Simulation summary

Task: estimate the PBEsol result for FeNiAl2 [P4/mmm].
Answer: unit cell dimension a 2.869 Å, unit-cell edge length c 5.610 Å, ρ_calc 6.059 g/cm^3 and mean distance to the closest neighbouring atom 2.452 Å

Q: What does PBEsol give for PuSn3 [Pm-3m] (remark: not the ground state)?
A: The unit cell dimension a is 4.591 Å, the ρ_calc is 10.30 g/cm^3 and the mean distance to the closest neighbouring atom is 3.247 Å.
As measured, PuSn3 (Pm-3m) has a = 4.63 Å and a density of 9.96 g/cm³ (AuCu3 type, from X-ray cell).

Q: What does HSE06 give for Zn2Sb2O7 [C2/m] (ε_[001] = +1.2%, uniaxial)?
A: The unit cell dimension a is 6.197 Å, the b is 9.608 Å, the unit-cell edge length c is 5.412 Å, the ρ_calc is 5.019 g/cm^3, the mean distance to the closest neighbouring atom is 1.926 Å and the shortest Sb–neighbor distance in the first coordination shell is 1.893 Å.

Task: estimate the HSE06 result for CdGa4Sb4Se [R3m] (+1.6% biaxial strain in the (0001) plane).
Answer: unit cell dimension a 4.406 Å, unit-cell edge length c 52.85 Å, ρ_calc 5.366 g/cm^3, mean distance to the closest neighbouring atom 2.633 Å, shortest Ga–neighbor distance in the first coordination shell 2.450 Å and longest Ga–neighbour distance in the first coordination sphere 2.682 Å

Task: estimate the r2SCAN result for HfTa2TiO8 [P2/m] (at 5 GPa).
Answer: unit cell dimension a 4.755 Å, b 3.080 Å, unit-cell edge length c 9.452 Å, ρ_calc 8.594 g/cm^3, mean distance to the closest neighbouring atom 1.996 Å and shortest Hf–neighbor distance in the first coordination shell 2.047 Å

Task: estimate the PBEsol result for ordered Ge1.5Si1.5N4 [R3] ((0001) in-plane biaxial strain of -1.5%).
Answer: unit cell dimension a 9.237 Å, unit-cell edge length c 5.802 Å, ρ_calc 4.813 g/cm^3, mean distance to the closest neighbouring atom 1.753 Å, shortest N–neighbor distance in the first coordination shell 1.726 Å and longest N–neighbour distance in the first coordination sphere 1.849 Å

Q: What does r2SCAN give for Ti2AlO [P63/mmc]?
A: The unit cell dimension a is 2.893 Å, the unit-cell edge length c is 14.13 Å, the ρ_calc is 4.498 g/cm^3 and the mean distance to the closest neighbouring atom is 2.291 Å.

Task: estimate the r2SCAN+D3(BJ) result for C6Al2Cl10N2S4 [P-1] (at 1 GPa).
Answer: unit cell dimension a 6.791 Å, b 7.023 Å, unit-cell edge length c 11.32 Å, ρ_calc 2.151 g/cm^3, mean distance to the closest neighbouring atom 1.759 Å and shortest N–neighbor distance in the first coordination shell 1.339 Å
In experiments on C6Al2Cl10N2S4 (P-1), a = 7.202, b = 7.229, c = 11.284 Å (293 K, X-ray diffraction, on the paper's own axes).